Calculated properties

Task: estimate the optB88-vdW result for C2Si3 (Imm2) (remark: doubtful: it relaxed to a cell whose proportions differ from the given one's by over 8%).
Answer: density of states within about 0.2 eV of the Fermi level 0.111 states/eV per atom

Task: estimate the DFT-PBEsol result for tetragonal RuNiGe2 (No. 123) (+5.4% [110]/[001] shear strain).
Answer: density of states within about 0.2 eV of the Fermi level 0.492 states/eV per atom, mean Fermi velocity 4.216 10⁵ m/s, energy relative to the unstrained cell 4.686 meV/atom and shear stress 2.371 GPa

Q: What does DFT (r2SCAN) give for tetragonal PbCaNb2O6 (No. 123)?
A: The density of states within about 0.2 eV of the Fermi level is 0.320 states/eV per atom.

Task: estimate the DFT-PBE result for rhombohedral HgSiSb2 (No. 160) (under 3 GPa).
Answer: density of states within about 0.2 eV of the Fermi level 0.363 states/eV per atom

Q: What does DFT-PBE give for cubic MnRu2Si (No. 225) (constrained to the MnFe2Si lattice)?
A: The density of states within about 0.2 eV of the Fermi level is 0.527 states/eV per atom, the mean Fermi velocity is 3.551 10⁵ m/s, the spin polarisation near the Fermi level is 77.96 % and the largest spin moment on one atom is 2.450 μB.

Task: estimate the DFT-PBEsol result for tetragonal FeNiCdPb (No. 99).
Answer: density of states within about 0.2 eV of the Fermi level 0.895 states/eV per atom, mean Fermi velocity 2.731 10⁵ m/s, spin polarisation near the Fermi level -59.69 % and largest spin moment on one atom 2.578 μB

Task: estimate the WC result for Ni3Si (Pm-3m) (remark: doubtful).
Answer: density of states within about 0.2 eV of the Fermi level 0.455 states/eV per atom

Q: What does DFT (r2SCAN) give for orthorhombic titanium monosilicide (No. 65)?
A: The density of states within about 0.2 eV of the Fermi level is 0.522 states/eV per atom, the mean Fermi velocity is 4.668 10⁵ m/s, the shear modulus (Hill average) is 55.66 GPa, the Young's modulus (Hill average) is 147.4 GPa, the Poisson's ratio (Hill average) is 0.324 and the longitudinal speed of sound in a polycrystal is 6.995 km/s.
In the lab, TiSi (Pnma) shows a Young's modulus of 214.84 GPa.

Task: estimate the revTPSS result for orthorhombic W2CoNi (No. 47) (biaxially strained by +1.5% in the (001) plane).
Answer: density of states within about 0.2 eV of the Fermi level 0.752 states/eV per atom and mean Fermi velocity 3.635 10⁵ m/s

Q: What does DFT-PBE give for fcc indium metal?
A: The density of states within about 0.2 eV of the Fermi level is 0.470 states/eV per atom, the mean Fermi velocity is 14.01 10⁵ m/s, the shear modulus (Hill average) is 2.79 GPa, the Young's modulus (Hill average) is 8.15 GPa, the elastic constant C11 is 35.52 GPa and the elastic constant C12 is 34.95 GPa.
Experiment gives In (A6, I4/mmm) a shear modulus of 3.68 GPa. Experiment gives In (I4/mmm) a Young's modulus of 10.8 GPa (annealed).

Task: estimate the DFT-PBEsol result for orthorhombic VNbO4 (No. 44) (remark: doubtful).
Answer: density of states within about 0.2 eV of the Fermi level 0.224 states/eV per atom and spin polarisation near the Fermi level 81.83 %

Q: What does PW91 give for FeBiO3 (Pm-3m)?
A: The density of states within about 0.2 eV of the Fermi level is 0.537 states/eV per atom, the spin polarisation near the Fermi level is -58.74 % and the largest spin moment on one atom is 2.568 μB.
In experiments on FeBiO3 (rhombohedrally distorted perovskite, R3c), the ordered moment is 4.11 μB (single crystal, for Fe).